monoclinic Cu2CdSiS2Te2 in #5, +2% uniaxial deformation along [001], cell otherwise fixed by r2SCAN -> computed smallest direct gap 0.886 eV
tetragonal AlN in #136 by GLLB-SC -> computed smallest direct gap 6.224 eV [measured: AlN (F-43m): smallest direct gap = 5.93 eV (film, spectroscopic ellipsometry)]